{"compound": "rhombohedral YRbS2", "space_group": "R-3m, no. 166", "method": "GGA-PBEsol", "directional harmonic mean hole mass ⟨1/m_h*⟩⁻¹ [m_0]": 0.540, "Voigt–Reuss–Hill shear modulus [GPa]": 28.84, "Young's modulus (Voigt–Reuss–Hill average) [GPa]": 71.71, "C11 [GPa]": 90.31, "C12 [GPa]": 24.88}
{"compound": "cristobalite-type BAsO4", "space_group": "I-4", "system": "at 9 GPa", "measured": "BAsO4 (I-4) at ambient pressure: volume = 11.26 Å³/atom (diffraction)", "method": "MS2", "volume per atom [Å³ per atom]": 10.0}